First-principles data

Crystal; Symmetry; Functional; Volume [Å³/atom]; expt.
GaAl2Sb3; I-4m2; r²SCAN+rVV10; 28.9; -
Ba2NbO4; I4/mmm; r2SCAN; 16.1; -
AgNbO3; R3c, No. 161; r2SCAN; 12.3; AgNbO3 (Pbcm): volume = 12.15 Å³/atom (292 K, diffraction)
NaLuMg6S8; R-3m; HSE06; 22.6; -
Sb2Te3; Pnma, No. 62; r²SCAN+rVV10; 33.7; Sb2Te3 (R-3m): volume = 31.97 Å³/atom (302 K, diffraction)
ZrRhIn; P-62m, No. 189; r2SCAN; 18.8; -
Th2Ta2ON4S2; I4/mmm; r2SCAN; 16.9; -
VRhB3; Cmcm, No. 63; r2SCAN; 8.6; -
RbKHfTaON3; Pbca, No. 61; r2SCAN; 19.3; -
Zn2Ni3O8; R-3m; r²SCAN+U; 9.9; -
La5Bi3O8Se4; Amm2, No. 38; HSE06; 19.7; -
CaAuSi3; I4mm, No. 107; r2SCAN; 18.5; -
ZrSn2Se4; R-3m, No. 166; r²SCAN+rVV10; 27.7; -
YMgAu2; Fm-3m, No. 225; r2SCAN; 20.5; -
Ca2Ni2Cd; Immm, No. 71; r2SCAN; 20.5; -
AlHfNbO6; P21/c, No. 14; r2SCAN; 10.6; -